compound; symmetry; system; experimental value; method; result
ordered Ba₀.₇₅Sr₀.₂₅F₂; Pm-3m; -; -; PET-OMAD-S (machine-learned potential); "shear modulus (Hill average) 24.05 GPa; Young's modulus (Hill average) 63.47 GPa; highest zone-centre vibration of the computed cell 320.3 cm⁻¹; energy of mixing from SrF2 and BaF2 in the Fm-3m structure 10.52 meV/atom; Poisson's ratio (Hill average) 0.320; longitudinal speed of sound in a polycrystal 4.319 km/s"
TaNbB2; P-6m2; -; -; PBE; calculated band gap 0.0 eV
wurtzite mercury telluride; P6₃mc; constrained to the CdTe lattice; unstrained HgTe (F-43m): band gap 0.0 eV (300 K); HSE06; calculated band gap 0.0 eV
cubic perovskite KTO; -; (001)-plane biaxial strain: +2%; unstrained KTaO3 (Pm-3m): band gap 3.4 eV; GW (G₀W₀@PBE); calculated band gap 3.2 eV
magnesium metagermanate; R-3c; -; MgGeO3 (ilmenite, R-3): density 4.97 g/cm³; PBEsol; "density 4.443 g/cm³; mean distance to the nearest neighbour 1.791 Å; lattice constant a 5.128 Å; lattice constant c 14.27 Å; mean distance from the Ge site to its 3 nearest neighbours 1.719 Å"
perovskite potassium magnesium hydride; -; -; -; HSE06@PBE; calculated band gap 3.6 eV
rock-salt SrS; Fm-3m; +2.4% uniaxial strain along [111], other dimensions held; -; LDA; "hole mass (harmonic mean over directions) 0.504 m_e; energy relative to the unstrained cell 4.333 meV/atom; uniaxial stress, positive in tension 2.227 GPa"
wurtzite aluminum nitride; P6₃mc; uniaxially strained by +2% along [11-20]; -; PBEsol; "hole mass (harmonic mean over directions) 0.645 m_e; energy relative to the unstrained cell 3.932 meV/atom; uniaxial stress, positive in tension 6.004 GPa"
B11 ZrAg; P4/nmm; -; volume 19.85 Å³/atom (diffraction); MEAM (force field); volume 20 Å³ per atom
Cd2SSe; P-4m2; -1% uniaxial strain along [001]; -; PBEsol; "lattice constant a 4.234 Å; lattice constant c 5.897 Å; density 5.276 g/cm³; mean distance to the nearest neighbour 2.560 Å; shortest distance from Se to its first shell of neighbours 2.622 Å; longest distance from Se to its first shell of neighbours 2.622 Å"
α-sodium cobalt oxide; -; at 10 GPa; -; PBEsol; calculated band gap 0.9 eV
Mg3Sb2; P-3m1; -; volume 26.18 Å³/atom (diffraction); PBE; volume 26 Å³ per atom